Relaxed structures from a DFT study of interstitial Ta in ZnSe (F-43m)

They can include metastable forms and reference structures, such as a clean host or a free molecule. Learned potentials proposed many of the starting structures, and made any amorphous part.

A periodic cell (Se27TaZn27, charge -1), relaxed in r2SCAN with forces of up to 0.37 eV/Å left:
55
Lattice="-8.4998 0 8.4998 0 8.4998 8.4998 -8.4998 8.4998 0" pbc="T T T"
Zn -0.091 0.13 0.084
Zn -2.872 2.871 0.095
Zn -5.823 5.828 0.31
Zn -5.686 2.855 2.839
Zn -8.482 5.748 2.833
Zn -5.715 8.502 2.832
Zn -2.869 0.083 2.869
Zn -0.094 2.875 2.873
Se -4.251 4.254 4.252
Se -7.087 7.107 4.271
Se -9.926 9.914 4.305
Zn -8.476 2.843 5.705
Zn -2.845 2.855 5.688
Zn -5.66 5.673 5.659
Zn -2.832 8.499 5.709
Zn -5.757 0.284 5.756
Zn -0.308 5.816 5.806
Zn -8.519 8.492 5.804
Se -9.972 6.889 6.91
Se -6.925 9.939 6.932
Se -7.088 4.267 7.086
Se -4.268 7.106 7.085
Se -12.725 9.953 7.165
Se -9.971 12.737 7.178
Zn -11.258 8.351 8.337
Zn -8.355 11.282 8.351
Zn -5.713 2.844 8.476
Zn -2.833 5.748 8.479
Zn -8.494 5.822 8.504
Zn -5.808 8.483 8.525
Se -9.695 9.689 9.699
Se -12.509 12.534 9.711
Se -9.921 4.296 9.923
Se -4.301 9.911 9.927
Se -6.898 6.881 9.986
Se -12.727 7.181 9.962
Se -15.606 9.986 9.975
Se -7.179 12.737 9.972
Se -9.959 15.628 9.96
Zn -11.071 11.086 11.076
Zn -11.343 5.694 11.337
Zn -8.333 8.346 11.251
Zn -13.521 13.477 11.557
Se -12.538 9.741 12.536
Se -9.719 12.546 12.518
Se -9.96 7.177 12.72
Se -7.16 9.951 12.721
Se -16.048 12.892 12.926
Se -12.876 15.966 12.886
Zn -11.516 13.536 13.587
Zn -13.665 11.421 13.682
Ta -13.931 13.862 13.953
Se -9.977 9.988 15.601
Se -15.646 15.659 15.641
Se -12.92 12.909 16.073

A periodic cell (Se27TaZn27, charge +5), relaxed in r2SCAN with forces of up to 0.32 eV/Å left:
55
Lattice="-8.4998 0 8.4998 0 8.4998 8.4998 -8.4998 8.4998 0" pbc="T T T"
Zn -0.238 0.215 0.218
Zn -2.633 2.602 0.204
Zn -5.682 5.675 0.335
Zn -2.617 0.214 2.603
Zn -0.229 2.6 2.61
Zn -5.665 2.865 2.864
Zn -2.886 5.63 2.869
Zn -8.467 5.663 2.869
Zn -5.692 8.44 2.872
Se -4.269 4.233 4.254
Se -7.08 7.046 4.258
Se -9.918 9.892 4.304
Zn -5.677 0.348 5.658
Zn -8.476 2.865 5.667
Zn -2.882 2.863 5.65
Zn -5.676 5.645 5.661
Zn -11.002 5.675 5.655
Zn -0.358 5.683 5.664
Zn -8.464 8.44 5.65
Zn -2.895 8.447 5.667
Zn -5.683 10.991 5.653
Se -7.086 4.234 7.065
Se -9.891 7.11 7.131
Se -4.273 7.052 7.064
Se -12.713 9.934 7.126
Se -7.134 9.87 7.114
Se -9.955 12.698 7.112
Zn -2.887 5.666 8.45
Zn -5.667 8.448 8.444
Zn -5.694 2.862 8.453
Zn -8.47 5.63 8.451
Zn -11.322 8.515 8.518
Zn -8.525 11.315 8.503
Se -9.929 4.281 9.908
Se -12.708 7.109 9.949
Se -7.15 7.116 9.871
Se -15.538 9.892 9.918
Se -9.935 9.925 9.902
Se -4.317 9.895 9.905
Se -12.729 12.697 9.878
Se -7.129 12.695 9.938
Se -9.925 15.508 9.912
Zn -5.675 5.68 10.981
Zn -8.545 8.527 11.29
Zn -11.336 11.315 11.308
Se -9.966 7.117 12.685
Se -12.725 9.868 12.7
Se -7.144 9.934 12.691
Se -9.901 12.695 12.704
Se -15.561 12.763 12.779
Se -12.789 15.533 12.775
Ta -14.178 14.153 14.159
Se -9.934 9.895 15.517
Se -12.8 12.763 15.535
Se -15.56 15.533 15.546

A periodic cell (Se27TaZn27, charge -1), relaxed in r2SCAN with forces of up to 0.19 eV/Å left:
55
Lattice="-8.4998 0 8.4998 0 8.4998 8.4998 -8.4998 8.4998 0" pbc="T T T"
Zn -8.421 5.779 2.727
Zn -2.774 0.066 2.775
Zn -5.67 2.856 2.815
Se -4.257 4.266 4.252
Se -7.072 7.136 4.251
Se -9.897 9.938 4.257
Zn -5.611 0.031 5.612
Zn -8.508 2.935 5.576
Zn -8.624 8.399 5.646
Zn -2.824 2.858 5.665
Zn -11.272 5.701 5.74
Zn -5.673 5.713 5.667
Zn -6.162 10.899 6.128
Se -7.07 4.272 7.07
Se -4.251 7.123 7.073
Se -12.734 9.937 7.079
Se -9.884 12.755 7.069
Se -9.976 7.019 7.17
Se -7.47 9.537 7.468
Zn -8.447 0.131 8.422
Zn -2.744 5.763 8.436
Zn -5.585 2.927 8.502
Zn -8.515 5.606 8.53
Zn -11.401 8.491 8.518
Zn -5.65 8.397 8.617
Zn -8.611 11.37 8.604
Se -12.634 12.869 9.786
Se -9.837 15.698 9.831
Se -9.951 4.21 9.938
Se -12.809 7.09 9.936
Se -4.258 9.934 9.897
Se -15.539 10.001 9.889
Se -7.07 12.753 9.873
Se -7.139 7 10.001
Se -9.947 9.829 9.962
Zn -11.338 5.703 11.328
Zn -5.689 5.695 11.298
Zn -11.243 11.242 11.295
Zn -8.506 8.476 11.403
Zn -14.174 8.619 11.382
Zn -16.933 11.365 11.385
Se -9.769 12.905 12.631
Se -7.076 9.939 12.734
Ta -12.685 12.733 12.734
Se -12.669 15.713 12.686
Se -9.946 7.086 12.803
Se -13.043 10.023 13.031
Se -15.513 12.544 12.995
Zn -11.397 8.612 14.162
Zn -16.93 14.149 14.173
Se -9.905 10.01 15.52
Se -13.036 12.524 15.501
Se -15.552 15.641 15.541
Zn -11.407 11.368 16.917
Zn -14.183 14.153 16.915

A periodic cell (Se27TaZn27, charge +4, net moment 1 μB), relaxed in r2SCAN:
55
Lattice="-8.4998 0 8.4998 0 8.4998 8.4998 -8.4998 8.4998 0" pbc="T T T"
Zn -2.768 2.784 0.02
Zn -5.724 5.753 0.041
Zn -2.75 0.085 2.75
Zn -0.034 2.781 2.765
Zn -5.639 2.869 2.836
Zn -2.841 5.659 2.835
Zn -8.435 5.752 2.752
Zn -5.718 8.47 2.765
Se -4.239 4.256 4.237
Se -7.063 7.078 4.248
Se -9.908 9.934 4.255
Zn -2.84 2.868 5.635
Zn -5.641 5.66 5.633
Zn -8.495 8.504 5.585
Zn -5.728 0.085 5.724
Zn -8.452 2.786 5.71
Zn -0.053 5.755 5.722
Zn -2.769 8.473 5.709
Zn -11.155 5.916 5.798
Zn -5.858 11.138 5.829
Se -7.059 4.257 7.061
Se -4.25 7.077 7.06
Se -12.725 9.937 7.068
Se -9.915 12.747 7.064
Se -9.808 7.157 7.172
Se -7.158 9.822 7.168
Zn -5.717 2.781 8.446
Zn -2.751 5.755 8.427
Zn -8.49 0.011 8.486
Zn -8.485 5.58 8.493
Zn -11.398 8.503 8.481
Zn -5.578 8.502 8.497
Zn -8.489 11.422 8.489
Se -7.157 7.155 9.816
Se -9.81 9.818 9.812
Se -9.918 4.253 9.914
Se -12.731 7.078 9.916
Se -15.579 9.914 9.899
Se -4.25 9.938 9.908
Se -7.061 12.751 9.913
Se -9.903 15.596 9.901
Se -12.709 12.733 10.029
Zn -11.122 11.134 11.138
Zn -5.817 5.905 11.189
Zn -8.479 8.501 11.393
Se -9.919 7.08 12.725
Se -7.068 9.938 12.724
Se -12.74 10.005 12.733
Ta -12.74 12.748 12.731
Se -10.009 12.745 12.72
Se -12.729 15.549 12.746
Se -15.477 12.735 12.764
Se -12.757 12.746 15.442
Se -9.899 9.912 15.574
Se -15.576 15.595 15.572

A periodic cell (Se27TaZn27, charge +4, net moment 1 μB), relaxed in r2SCAN with forces of up to 0.14 eV/Å left:
55
Lattice="-8.4998 0 8.4998 0 8.4998 8.4998 -8.4998 8.4998 0" pbc="T T T"
Zn -0.209 0.186 0.183
Zn -2.668 2.644 0.16
Zn -5.71 5.694 0.166
Zn -2.652 0.183 2.642
Zn -0.194 2.641 2.663
Zn -5.669 2.881 2.83
Zn -2.907 5.639 2.833
Zn -8.456 5.662 2.836
Zn -5.692 8.43 2.84
Se -4.271 4.237 4.246
Se -7.083 7.048 4.25
Se -9.924 9.893 4.308
Zn -5.681 0.332 5.658
Zn -8.478 2.862 5.66
Zn -2.885 2.863 5.656
Zn -5.68 5.647 5.659
Zn -11.015 5.66 5.665
Zn -0.342 5.669 5.651
Zn -8.468 8.444 5.656
Zn -2.889 8.446 5.662
Zn -5.67 11.005 5.659
Se -7.088 4.235 7.072
Se -4.272 7.049 7.067
Se -9.875 7.099 7.144
Se -12.727 9.949 7.138
Se -7.12 9.852 7.124
Se -9.967 12.704 7.12
Zn -5.689 2.881 8.486
Zn -8.454 5.638 8.484
Zn -2.896 5.662 8.473
Zn -5.666 8.434 8.472
Zn -11.326 8.512 8.514
Zn -8.523 11.31 8.499
Se -9.928 4.271 9.912
Se -12.743 7.085 9.895
Se -7.115 7.089 9.918
Se -15.552 9.9 9.92
Se -9.929 9.914 9.905
Se -4.305 9.896 9.904
Se -12.741 12.719 9.922
Se -7.109 12.72 9.887
Se -9.93 15.519 9.911
Zn -5.661 5.678 11.14
Zn -8.536 8.512 11.297
Zn -11.333 11.31 11.313
Se -9.984 7.103 12.672
Se -12.731 9.848 12.687
Se -7.132 9.95 12.677
Se -9.884 12.705 12.69
Se -15.609 12.703 12.815
Se -12.721 15.592 12.828
Ta -14.176 14.149 14.183
Se -9.935 9.897 15.515
Se -12.721 12.684 15.507
Se -15.657 15.621 15.491
